At the r²SCAN+D3(BJ)-ATM level, ordered Ba0.5Sr0.5In2O4 (No. 162) shows a cell volume per atom of 17 A^3/atom.
At the DFT-HSE06 level, InGeSb (No. 166) shows a cell volume per atom of 31 A^3/atom.
According to AM05, HfNb (No. 227) has a cell volume per atom of 19 A^3/atom.
According to rev-vdW-DF2, Se (P3121) (remark: doubtful) has a cell volume per atom of 26 A^3/atom. When it is measured, the volume is 27.26 Å³/atom (diffraction).
At the GAM level, ScCuSeTe (R-3m) shows a cell volume per atom of 26 A^3/atom.
At the DFT-r2SCAN level, Li2HgSiSe3Te (Cm) shows a cell volume per atom of 26 A^3/atom.
At the r²SCAN+rVV10 level, HfTe2Se (No. 11) shows a cell volume per atom of 27 A^3/atom.
According to r²SCAN+SOC, Zr2C (No. 162) has a cell volume per atom of 17 A^3/atom.